Computed values

With HSE06@PBE, we obtain for hexagonal GaS ([1-100] axis strained uniaxially by +0.75%) a calculated band gap of 2.18 eV. Experiment gives unstrained GaS (beta, hexagonal layered, P63/mmc) a band gap of 2.62 eV (single crystal, 10 K, optical transmission).

Calculations on MnFe2Al (space group I4/mmm) (+1.5% (100) biaxial strain, out-of-plane dimension fixed) with PBEsol yield a calculated band gap of 0.00 eV.

With PBEsol, we obtain for In2PN (space group P-4m2) a calculated band gap of 0.00 eV.

With PBEsol0, we obtain for BaInBO3F2 (space group P-62c) a calculated band gap of 6.20 eV.

Calculations on B1 RbCl with HSE06@PBE yield a calculated band gap of 6.33 eV. Measurements on it find a band gap of 8.35 eV (NaCl structure).

Calculations on Cu2InGaO4 (space group P-3m1) with PBEsol yield a calculated band gap of 0.46 eV.

With PBEsol, we obtain for CsRbAgInF6 (space group F-43m) a calculated band gap of 1.75 eV.

Calculations on PtCoO2 (space group R-3m) (-3% uniaxial strain along [11-20]) with PBEsol yield a calculated band gap of 0.00 eV. In experiments on unstrained PtCoO2 (delafossite 3R, R-3m), the band gap is 0 eV (metallic, no gap).

Calculations on TaNbO5 (space group Pmc2_1) ((010) plane strained biaxially by +1.2%) with HSE06@PBE yield a calculated band gap of 4.55 eV.

Calculations on cubic perovskite YAlO3 (space group Pm-3m) (at 2 GPa) with mBJ yield a calculated band gap of 4.01 eV.

Calculations on Na2WO4 (space group Fd-3m) (under an applied pressure of 5 GPa) with HSE06@PBE yield a calculated band gap of 6.78 eV.

Calculations on Ag5Ti2F13 (space group C2/m) (+0.5% biaxial strain in the (001) plane) with HSE06 yield a calculated band gap of 3.58 eV.